Simulation summary

AuInPd (R-3m) by r²SCAN → volume 19.2 Å³/atom
Heusler Co2MnGa (Fm-3m) by r2SCAN+SOC → DOS within ~0.2 eV of EF 0.690 states/eV per atom, maximum spin magnetic moment on a single atom 3.038 μ_B, largest absolute orbital contribution to an atom's magnetic moment 0.013 μ_B [experimental value: ordered moment = 3 μB (L21, for Mn)]
rhombohedral Li2TlAsI6 (No. 148), +2% uniaxial strain along [0001] by MS-B86bl → volume 41.0 Å³/atom
monoclinic GaAl3N3Sb (No. 8) by PBEsol (remark: doubtful: two programs disagree under PBEsol) → DOS within ~0.2 eV of EF 0.368 states/eV per atom
monoclinic LuScIn2N4 (No. 10) by mBJ → effective mass of electrons 0.39 mₑ
tetragonal Pb2AlNbO6 (No. 123) by r²SCAN → directional harmonic mean hole mass ⟨1/mh*⟩⁻¹ 0.484 mₑ
tetragonal Cs2SrMnI5Br (No. 107) by HSEsol → effective mass of electrons 0.28 mₑ
monoclinic Na2Ga2S2TeSe (No. 6) by PET-MAD-S 1.6 (machine-learned potential) → volume 27.6 Å³/atom
orthorhombic ZnCd4SSe4 (No. 44) by SCAN+rVV10 → heat of formation -0.70 eV atom⁻¹
SrCa2Zn2Ga2 (R-3m) by PBEsol → wavenumber of the lowest-lying optical phonon at the Brillouin zone centre (negative if imaginary) 61.38 cm-1, phonon-induced electrical resistivity parallel to the basal plane at room temperature 39.21 μΩ·cm, phonon-induced electrical resistivity in the c direction at room temperature 61.76 μΩ·cm, λ 0.352, electronic MFP λe (T = 300 K) 7.134 nm
monoclinic magnesium metavanadate (No. 12), -2.4% biaxial strain in the (010) plane, other dimensions held by PBEsol+DMFT → theoretical energy band gap 3.58 eV
hexagonal Y3Cu2PdIn3 (No. 189) by LDA → volume 19.9 Å³/atom
tetragonal Ta2V2WMn (No. 99) by PBEsol → DOS within ~0.2 eV of EF 0.780 states/eV per atom, polycrystalline shear modulus in the Voigt-Reuss-Hill approximation 76.28 GPa, polycrystalline Young's modulus (Hill) 206.6 GPa, C11 378.4 GPa, C12 173.4 GPa, C13 161.7 GPa
trigonal PtSnTe3S (No. 156), +1% uniaxial strain along [11-20], other dimensions held by r2SCAN+D3(BJ) → DOS within ~0.2 eV of EF 0.342 states/eV per atom, strain-induced change in total energy 0.815 meV/atom, uniaxial normal stress (compression negative) 1.068 GPa
PdInSb (P3m1) by LDA → theoretical energy band gap 0.00 eV
rhombohedral CdPbF6 (No. 148) by r²SCAN → heat of formation -2.11 eV atom⁻¹
tetragonal TiRhAg2 (No. 139), at 1.5 GPa by r²SCAN → lattice parameter along the a axis 3.738 angstrom, unit cell dimension c 8.875 angstrom, calculated density 9.816 g/cm³, average nearest-neighbour interatomic distance 2.643 angstrom, shortest Ag–neighbor distance in the first coordination shell 2.643 angstrom, largest Ag–ligand distance in the first coordination shell 2.901 angstrom
tetragonal TiPtNiZn (No. 119) by r2SCAN+rVV10 → DOS within ~0.2 eV of EF 0.428 states/eV per atom, mean magnitude of the group velocity on the Fermi surface 1.934 10⁵ m/s
orthorhombic Fe3PdB2 (No. 42) by r²SCAN → volume 9.9 Å³/atom
tetragonal Hf2PtH2 (No. 139) by PBEsol → heat of formation -0.73 eV atom⁻¹
VCu2 (Cmcm) by PBEsol → DOS within ~0.2 eV of EF 0.842 states/eV per atom
Ta2NbSi (Ama2) by PET-OMat-S (machine-learned potential) → volume 16.9 Å³/atom
tetragonal CaHfPt2Sn (No. 119) by rev-vdW-DF2 → heat of formation -0.80 eV atom⁻¹
Cd4Cu (I4/mmm) by r²SCAN (remark: without LO-TO splitting) → top zone-centre optical mode 151 cm-1
tetragonal AgLi2PS4 (No. 121), +6.75% shear strain between [100] and [001] by PBEsol → theoretical smallest direct gap 2.381 eV
AlB2-type NbB2 (P6/mmm) by r²SCAN → phonon-induced electrical resistivity parallel to the basal plane at room temperature 9.970 μΩ·cm, phonon-induced electrical resistivity in the c direction at room temperature 9.836 μΩ·cm, λ 0.801, electronic MFP λe (T = 300 K) 6.675 nm [experimental value: resistivity = 32 μΩ cm (AlB2 type, 298 K), resistivity = 12 μΩ cm (298 K, probably sintered sample), electron–phonon coupling constant = 0.36 (polycrystal, by McMillan's formula, McMillan formula from calorimetric Tc and Debye temperature)]
tetragonal La4Cu4O4SSe3 (No. 99) by optB86b-vdW (remark: doubtful: it includes the strain energy of another functional's geometry) → heat of formation -2.16 eV atom⁻¹
Ca2Ga3Ge (Cm) by r²SCAN → volume 21.2 Å³/atom
wurtzite AlN (P63mc) by PET-OMAD-S (machine-learned potential) → C44 104.2 GPa, polycrystalline Poisson's ratio ν (Hill average) 0.248, longitudinal wave velocity of the polycrystalline aggregate 10.36 km s⁻¹, polycrystalline transverse sound velocity 6.001 km s⁻¹, Debye temperature ΘD from the average sound velocity 906.5 K [experimental value: C44 = 125 GPa, Poisson's ratio = 0.25 (ceramic, hot-pressed), longitudinal speed of sound = 11 km/s, transverse speed of sound = 6333 m/s (wurtzite), Debye temperature = 1150 K (wurtzite)]
rhombohedral GaAl3BAs5 (No. 160) by evGW@r2SCAN → theoretical energy band gap 1.25 eV
orthorhombic Si3CSn2 (No. 44), -1.5% biaxial strain in the (100) plane by HSE03 → DOS within ~0.2 eV of EF 0.068 states/eV per atom, strain-induced change in total energy 5.594 meV/atom, mean in-plane stress σ∥ (positive = tensile) -3.058 GPa
monoclinic BeCd2Te3 (No. 9) by AK13 → direction-averaged optical dielectric constant 6.718, long-wavelength refractive index n∞ averaged over polarisation directions 2.592